Simulation summary

compound & symmetry & system & method & remark & result & expt. \\
\hline
monoclinic TiIr$_2$PtSi$_4$ (titanium iridium platinum silicide) & No. 6 & -3% axial strain along [010] at fixed cross-section & SCAN & - & computed bandgap energy 0.00 eV & - \\
monoclinic ordered Sc$_2$Se$_{1.5}$Te$_{1.5}$ & No. 8 & - & LDA & - & D(E$_F$) 0.155 states/eV per atom & - \\
trigonal CoAgGa intermetallic & No. 156 & spin-unpolarized & rSCAN & - & cell volume per atom 14.2 Å3/atom & - \\
trigonal ordered ZnS$_{0.5}$Se$_{0.5}$ & No. 156 & (11$\bar{2}$0) biaxial strain, ε = +2% & GGA-PBEsol & - & cell volume per atom 21.2 Å3/atom & - \\
hexagonal BaZrS$_3$ (barium zirconium sulfide) & No. 194 & lattice parameters set to BaZrSe$_3$ values & GGA-PBEsol & - & computed bandgap energy 0.24 eV & unstrained BaZrS3 (distorted perovskite, Pnma): band gap = 1.83 eV (powder, diffuse reflectance and transmittance) \\
tetragonal CaHf$_2$W$_2$S$_6$ (calcium hafnium tungsten sulfide) & No. 123 & at 10 GPa & GGA-PBEsol & - & density of states within about 0.4 eV of the Fermi energy 0.376 states/eV per atom & - \\
monoclinic ordered WGe$_{0.5}$Si$_{1.5}$ & No. 6 & uniaxial strain ∥ [001]: -1.5% & r²SCAN & - & longest Si bond length in the first coordination shell 2.692 Å; mean transverse normal strain 0.217 % & - \\
PbGeSeS3 & P1 & - & GLLB-SC & doubtful & orientationally averaged effective hole mass (harmonic average) 0.510 m₀ & - \\
Mg2LaPd9 & R-3m & - & GGA-PBEsol & - & mass density 9.207 g/cm^3; average nearest-neighbor distance 2.717 Å; a 5.240 Å; lattice constant c 26.06 Å; mean first-shell distance at the Pd site 2.653 Å & - \\
trigonal ordered Ga$_{0.5}$Al$_{0.5}$Sb & No. 156 & - & HSE06@PBE & - & computed bandgap energy 1.03 eV & - \\
tetragonal YSc$_2$AlN$_4$ (yttrium scandium aluminum nitride) & No. 119 & - & SevenNet-0+D3(BJ) (machine-learned potential) & - & lowest q = 0 optical phonon frequency ν$_{opt}$ (minus sign if imaginary) -190.0 1/cm & - \\
cinnabar-type CdTe & P3221 & on the lattice of HgTe & GGA-PBE & - & average nearest-neighbor distance 2.934 Å; average Cd-site bond length (2 nearest neighbors) 2.934 Å & - \\
CsCl-type cesium bromide & No. 221 & at 3 GPa & SCAN & - & cell volume per atom 35.0 Å3/atom & - \\
trigonal SrAl$_2$Ga$_2$ intermetallic & No. 164 & - & PET-MAD-S 1.6 (machine-learned potential) & - & bulk elastic modulus 45 GPa & - \\
tetragonal SrIBr (strontium bromide iodide) & No. 129 & - & GW (G0W0@PBE) & - & computed smallest valence-to-conduction band gap at the same k-point 5.074 eV & SrIBr (Pnma): optical gap = 5.7 eV (78 K) \\
orthorhombic ordered AlP$_{0.25}$As$_{0.75}$ & No. 25 & (001) biaxial strain, ε = +1% & GGA-PBEsol & doubtful & ε$_s$ 11.4 & - \\
monoclinic AlB$_3$N$_2$As$_2$ & No. 8 & - & PET-MAD-S 1.6 (machine-learned potential) & without LO-TO splitting & highest Γ-point phonon frequency 905 1/cm & - \\
orthorhombic Ti$_4$TaNb$_2$Al$_9$ intermetallic & No. 47 & (010) biaxial strain, ε = +2% & LDA & - & cell volume per atom 16.0 Å3/atom & - \\
rhombohedral LuAlO$_3$ (LuAP) & No. 160 & (0001) biaxial strain, ε = -3% & PBE0@PBE & - & computed smallest valence-to-conduction band gap at the same k-point 6.478 eV & - \\
trigonal Li$_2$ZrN$_2$ (lithium zirconium nitride) & No. 164 & +3% axial strain along [11$\bar{2}$0] at fixed cross-section & GW (G0W0@PBE) & - & computed bandgap energy 2.58 eV & - \\
Ge2N2O & Cmc21 & - & PBE+D3 & - & computed bandgap energy 2.47 eV & - \\
tetragonal CsCuSnN$_2$ (cesium copper tin nitride) & No. 115 & - & PET-OMat-S (machine-learned potential) & - & cell volume per atom 21.1 Å3/atom & - \\
stishovite (silicon dioxide) & - & uniaxial strain ∥ [110]: -3.6% & WC & - & computed bandgap energy 5.57 eV & unstrained SiO2 (P42/mnm): optical gap = 8.75 eV (single crystal, 290 K, optical absorption threshold) \\
hexagonal Ca$_2$SiO$_4$ (C2S) & No. 186 & - & MACE-MPA-0 (machine-learned potential) & - & energy difference ΔE with respect to the Pnma phase 231.2 meV per atom & - \\